Simulation summary

cubic PbTiO3 (Pm-3m), started as Pmmm by PET-MAD-S 1.6 (machine-learned potential) -> average volume per atom 12.2 Å^3/atom; vs measured: PbTiO3 (P4mm): volume = 12.67 Å³/atom (158 K, diffraction)
ZrTaWSi₆ (P2), ε_[010] = -1.5%, uniaxial by DFT-PBEsol -> average volume per atom 14.4 Å^3/atom
Pb₂ZrTiO₆ (Amm2), ε_[100] = -1%, uniaxial by DFT (LDA) -> average volume per atom 13.0 Å^3/atom
baddeleyite-type TiO₂ (P2₁/c), (001) plane strained biaxially by -1.6% by DFT-PBE -> average volume per atom 9.8 Å^3/atom; vs measured: unstrained TiO2 (P21/c): volume = 8.68 Å³/atom (diffraction)
Cr₃GeN (R3̄m) by DFT-PBE -> average volume per atom 11.4 Å^3/atom; vs measured: Cr3GeN (P-421m): volume = 11.59 Å³/atom (diffraction)
Nb₂WMoSe₈ (Pmm2), (010) plane strained biaxially by -0.5% by r²SCAN+D3(BJ) -> average volume per atom 21.0 Å^3/atom
hcp Al (P63/mmc) by DFT-PBEsol -> average volume per atom 16.3 Å^3/atom; vs measured: Al (Fm-3m): volume = 16.60 Å³/atom (diffraction)
ZrS2 (Pca21), +0.75% uniaxial strain along [100] by GFN1-xTB (tight binding) -> average volume per atom 20.4 Å^3/atom